Computed values

When C2Si3 (space group Imma) (at a pressure of 1.5 GPa) is calculated with DFT-r2SCAN, the first-shell Si bond distance (max.) is 1.901 Å and the ΔV/V is -1.007 %.
We ran DFT-r2SCAN on Ni6BBi2 (space group Fm-3m) and found that its density is 11.06 g/cm³, its average nearest-neighbour interatomic distance is 2.144 Å, its a-axis lattice constant is 7.769 Å and its average Ni-site bond length (first coordination sphere) is 1.971 Å.
When K2RuI6 (space group Fm-3m) is calculated with DFT-r2SCAN, the largest local spin magnetic moment μ_spin is 1.431 Bohr magnetons.
We ran DSH on scrutinyite-type SnO2 (biaxially strained by -4.5% in the (100) plane) and found that its computed minimum direct energy gap is 4.293 eV and its median optical transition energy E_med is 12.49 eV. In experiments on SnO2 (Pbcn), the band gap is 3.74 eV (film, optical transmission).
We ran DFT-r2SCAN on Cu2CdSnSeTe3 (space group Aem2) and found that its atomic volume is 29 Å³ per atom.
When LuTaN2O (space group P4mm) (at a pressure of 10 GPa) is calculated with HSE12s+SOC, the elastic modulus C13 is 147.0 GPa, the elastic modulus C33 is 216.5 GPa, the elastic modulus C44 is 18.53 GPa and the Poisson's ratio νH in the Hill approximation is 0.376.
We ran DFT-PBEsol on Co6Al5Si (space group Cmmm) and found that its a-axis lattice constant is 3.976 Å, its unit cell dimension b is 11.93 Å, its unit-cell parameter c is 5.607 Å, its density is 6.451 g/cm³ and its average nearest-neighbour interatomic distance is 2.403 Å.
We ran DFT-PBEsol on FeIr8 (space group I4/mmm) (+1% biaxial strain in the (001) plane) and found that its mean density of states in a window of roughly ±0.2 eV centred on EF is 0.949 states/eV per atom, its spin polarization near EF is 10.04 %, its largest local spin magnetic moment μ_spin is 2.155 Bohr magnetons, its energy relative to the unstrained structure is 5.260 meV atom⁻¹ and its average in-plane stress (tensile positive) is 5.944 GPa.
When Tl2NiH4 (space group I4/mmm) is calculated with DFT-PBEsol, the softest optical mode frequency at q = 0 (negative if unstable) is -92.01 cm⁻¹.
We ran vdW-DF on Cd4HgSTe4 (space group Cm) (remark: doubtful: the gap is so narrow that the bands may be crossed or inverted) and found that its computed electronic band gap is 0.1 eV.
We ran DFT-PBEsol on LaSn2BiO6 (space group R-3) and found that its average electron effective mass is 0.99 mₑ.
We ran DFT-r2SCAN on V2FeNi3 (space group P4/mmm) and found that its formation energy from the elements is -0.1 eV/atom.